Calculated properties

GGA-PBEsol predicts that PdPtS2 (P-3m1) has a density of 9.459 g/cm³, a mean distance to the nearest neighbour of 2.492 Å, a lattice constant a of 3.618 Å, a lattice constant c of 5.663 Å and a mean distance from the S site to its 6 nearest neighbours of 2.525 Å.

GFN1-xTB (tight binding) predicts that WMoS2Se2 (P-6m2) (+3.6% biaxial strain in the (0001) plane, other dimensions held) (remark: doubtful: it relaxed to a cell whose proportions differ from the given one's by over 8%; without LO-TO splitting) has a highest zone-center phonon of 377 cm⁻¹.

GGA-PBEsol gives SrTi2GeO6 (P4/mmm, No. 123) (P = 2 GPa) a change in volume of -1.018 %.

r²SCAN gives CrTaO4 (Pmn21) (spins alternating (001) planes) a computed smallest direct gap of 0.971 eV. Experimentally, CrTaO4 (alloy, P42/mnm) has a band gap of 2.82 eV (UV-vis diffuse reflectance).

GGA-PBEsol predicts that LiCu4BiO4 (C2) has a shortest distance from Li to its first shell of neighbours of 1.960 Å and a longest distance from Li to its first shell of neighbours of 2.065 Å.

GGA-PBE gives GdFe2Sb2 (I4/mmm) a volume of 21 Å³ per atom.

PBE+D3(BJ) gives VReSe4 (P-6m2, No. 187) (fixed MoReSe4 cell) a computed band gap of 0.0 eV.

rev-vdW-DF2 gives NbAs (I41md, No. 109) a computed band gap of 0.0 eV. Experiment gives it a band gap of 0 eV (metallic, no gap).

GGA-PBE gives TaNb2MoCo8 (P-4m2, No. 115) a volume of 13 Å³ per atom.

GGA-PBE gives monoclinic HfO2 (P21/c) a mean distance from the Hf site to its 7 nearest neighbours of 2.153 Å.

r²SCAN predicts that WN (P63mc, No. 186) has a density of states within about 0.2 eV of the Fermi level of 0.663 states/eV per atom and a mean Fermi velocity of 4.030 10⁵ m/s.

rSCAN gives Ta2Nb4S15 (Cm, No. 8) an electron effective mass of 0.63 electron masses.